Task: estimate the r²SCAN result for W2Ir4CuNi [P4/nmm].
Answer: volume per atom 13.9 Å³ per atom

Q: What does SevenNet-l3i5 (machine-learned potential) give for LaRu2FeO6 [R3] ((0001) plane strained biaxially by +2.4%)?
A: The volume per atom is 12.1 Å³ per atom.

Q: What does r²SCAN+rVV10 give for SnTe [Pnma]?
A: The volume per atom is 32.4 Å³ per atom.
Experiment gives SnTe (Fm-3m) a volume of 31.11 Å³/atom (diffraction).

Q: What does GGA-PBEsol give for MgInGaTe4 [I-4]?
A: The volume per atom is 32.7 Å³ per atom.

Q: What does GGA-PBEsol give for Hf4NiPd7Sn4 [P-43m]?
A: The volume per atom is 17.1 Å³ per atom.

Q: What does GGA-PBEsol give for Ba2OsN2 [I4/mmm]?
A: The volume per atom is 22.0 Å³ per atom.

Task: estimate the PET-OMAD-S (machine-learned potential) result for Ba10N4SeS3 [P1].
Answer: volume per atom 30.1 Å³ per atom

Task: estimate the CHGNet 0.3.0+D3(BJ) (machine-learned potential) result for C6H16ClN [P31c].
Answer: volume per atom 7.9 Å³ per atom
When it is measured, the volume is 8.60 Å³/atom (120 K, diffraction).

Task: estimate the HSE result for Lu3In5 [Cmmm].
Answer: volume per atom 24.7 Å³ per atom

Task: estimate the r²SCAN+rVV10 result for Sn5S7 [P-3m1] ((0001) plane strained biaxially by -0.8%).
Answer: volume per atom 23.0 Å³ per atom

Task: estimate the GGA-PBEsol result for LaLuAl2O6 [R32].
Answer: volume per atom 10.4 Å³ per atom

Q: What does GGA-PBEsol give for KAlTe2 [C2/c]?
A: The volume per atom is 35.5 Å³ per atom.

Task: estimate the r²SCAN+D3(BJ)-ATM result for CdZr3N [Cmcm].
Answer: volume per atom 18.2 Å³ per atom

Q: What does MACE-MPA-0 (machine-learned potential) give for MgLaNi2Al2 [P-3m1]?
A: The volume per atom is 18.6 Å³ per atom.

Task: estimate the r²SCAN result for KCu4Bi3 [P4/mmm].
Answer: volume per atom 22.9 Å³ per atom

Q: What does r²SCAN give for epsilon-Bi2O3 [Pccn]?
A: The volume per atom is 18.1 Å³ per atom.
As measured, it has a volume of 17.62 Å³/atom (293 K, diffraction).